Zn3SSeTe [Imm2, no. 44], under uniaxial strain of -1.5% in the [010] direction by r2SCAN => average volume per atom 23.3 Å3/atom
RhCo2Pt2Al5 [P4/mmm] by PBEsol => bulk modulus B0 198 GPa
Zr2Co2Sn [P4/mbm, no. 127], under uniaxial strain of -1.5% in the [001] direction by BEEF-vdW => calculated band-gap energy 0.00 eV
VTiSi4 [F222, no. 22], (001)-plane biaxial strain: +1.5% by r2SCAN => largest V–ligand distance in the first coordination shell 2.774 Å, strain along the (001) plane normal -0.483 %
Ni7AgCuSn3 [Imm2, no. 44] by MACE-MPA-0 (machine-learned potential) => average volume per atom 13.7 Å3/atom
Mn2AgSnTe4 [I-42m, no. 121] by PBEsol => magnetic moment 0.00 Bohr magnetons per atom
CrCu5 [C2/m, no. 12] by optB88-vdW => average volume per atom 12.2 Å3/atom
Mg2SnGe2O8 [C2/m] by HSE06 => calculated min. direct gap 4.969 eV, direction-averaged hole mass mh (harmonic mean) 2.734 m_e
ordered LiBr0.5I0.5 [P4/mmm, no. 123] by PBEsol => orientationally averaged electronic relative permittivity εr,∞ 3.941, direction-averaged n(0) 1.985, Δn (ne − no) -0.016
Sr3ZnS4 [P4/mmm, no. 123] by evGW0@r2SCAN => calculated min. direct gap 3.003 eV
α-NiMoO4, (100)-plane biaxial strain: +0.8% by BLYP => maximum spin magnetic moment on a single atom 1.536 Bohr magnetons; vs observed: unstrained NiMoO4 (C2/m): ordered moment 1.45 μB (for Ni, 1.5 K, neutron powder diffraction)
Ag2Cu3NiSn2 [Pm] by PET-OMat-S (machine-learned potential) => bulk modulus B0 98 GPa
Ba2ZrO2Se2 [I4/mmm], on the lattice of Sr2ZrO2Se2 by HSE06 => mean nearest-neighbor separation 2.525 Å, ⟨dNN⟩ (Ba site, 9-fold coordination) 3.032 Å
SrPbHf2O6 [P4/mmm] by SevenNet-0 (machine-learned potential) => bulk modulus B0 167 GPa
BaGaSiF [P4/nmm, no. 129] by r2SCAN => calculated density 4.863 g/cm^3, mean nearest-neighbor separation 2.601 Å, unit-cell edge length a 4.216 Å, c 9.764 Å, ⟨dNN⟩ (Ga site, 4-fold coordination) 2.574 Å
LaAu [Pm-3m, no. 221] by PET-OMat-S (machine-learned potential) => formation energy from the elements -0.80 eV per atom